Simulation summary

Hf2FeCoAl8 (I4/mmm) by HISS -> calculated band gap 0.0 eV
Sn3Se4Te2 (P3m1), at 1 GPa by rVV10 (remark: doubtful: it relaxed to a cell whose proportions differ from the given one's by over 8%) -> calculated band gap 0.0 eV
rock salt indium monoarsenide (Fm-3m), fixed InP cell by HSE06 hybrid DFT -> calculated band gap 0.0 eV; vs expt.: unstrained InAs (zinc blende, F-43m): band gap 0.42 eV
TiSi3C4 (Amm2), +2% biaxial strain in the (001) plane, other dimensions held by M08-SO -> calculated band gap 4.9 eV